DFT results

Q: What does DFT-r2SCAN give for Sr3GaAl3 in C2/m?
A: The average Bader volume of Sr is 22.7 Å3, the average Bader volume of Ga is 34.0 Å3 and the average Bader volume of Al is 34.4 Å3.

Task: estimate the DFT-r2SCAN result for intermetallic MoRu in #12.
Answer: Drude plasma frequency 5.67 eV, Fermi-surface rms average of vF 5.65 ×10⁵ m/s, ρλ 9.21 ×10⁻¹⁶ Ω m², minimum unscreened plasma frequency 4.95 eV, largest principal plasma frequency 6.35 eV and product of resistivity and electron mean free path along the most favourable axis 7.26 ×10⁻¹⁶ Ω m²

Q: What does DFT-r2SCAN give for Ba2BiRuO6 (barium bismuth ruthenium oxide) in #194?
A: The me* in the ab plane is 6.2 m_0.

Q: What does r2SCAN + spin-orbit coupling give for YSeBr in #59?
A: The valence-band spin-orbit splitting ΔSO is 0.42 eV, the valence-band spin-splitting energy is 0.00 meV, the α (VB spin splitting) is 0.00 eV Å, the spin splitting of the conduction band is 0.00 meV and the coefficient α of the linear-in-k spin splitting in the conduction band is 0.00 eV Å.

Task: estimate the DFT-r2SCAN result for Nd2Pd2O7 (neodymium palladium oxide) in #227 (remark: 4f levels left out).
Answer: E_above_hull 0.0 meV atom⁻¹ and D_calc 7.26 g/cm³

Q: What does r2SCAN+U give for YCrO3 in Pnma?
A: The m*_DOS (electrons) is 4.2 m_0, the effective conduction band density of states (300 K) is 2.1e+20 cm⁻³, the ΔE to next CB (same spin) is 0.00 eV, the effective mass of holes is 3.8 m_0, the m*_DOS,h is 7.6 m_0 and the Nv at 300 K is 5.2e+20 cm⁻³.

Task: estimate the r2SCAN+rVV10 result for RbAgS in P63/mmc.
Answer: ΔE(VB1–VB2) 0.00 eV

Task: estimate the DFT-r2SCAN result for intermetallic PdAgAu2Sn6 in #14.
Answer: density of states at the Fermi energy 0.39 per eV per atom

Task: estimate the DFT-r2SCAN result for AuInGa in P4/nmm.
Answer: interband part of Im ε(ω) at a photon energy of 0.5 eV 83, interband part of Im ε(ω) at a photon energy of 0.75 eV 55, interband part of Im ε(ω) at a photon energy of 1 eV 37, interband part of Im ε(ω) at a photon energy of 1.25 eV 26, interband part of Im ε(ω) at a photon energy of 1.5 eV 19 and interband part of Im ε(ω) at a photon energy of 2 eV 29

Task: estimate the DFT-r2SCAN result for intermetallic NiAuSn2 in #164.
Answer: perceptual lightness L* 81, a* (CIELAB colour) 2, b* (CIELAB color) -1 and CIELAB chroma C* 2

Q: What does r2SCAN+rVV10 give for Ga2S3 in Cmc21?
A: The calculated rate of change of the minimum vertical gap with the natural logarithm of volume is 1.11 eV and the bulk modulus is 35.9 GPa.
As measured, Ga2S3 (Cc) has a bulk modulus of 49 GPa (powder, high-pressure X-ray diffraction data of Lai et al.).

Task: estimate the DFT-r2SCAN result for intermetallic AgAuSn in #166.
Answer: Drude plasma frequency 5.63 eV, Fermi-surface rms average of vF 9.66 ×10⁵ m/s, ρλ 15.4 ×10⁻¹⁶ Ω m², minimum unscreened plasma frequency 4.58 eV, largest principal plasma frequency 6.10 eV and product of resistivity and electron mean free path along the most favourable axis 13.2 ×10⁻¹⁶ Ω m²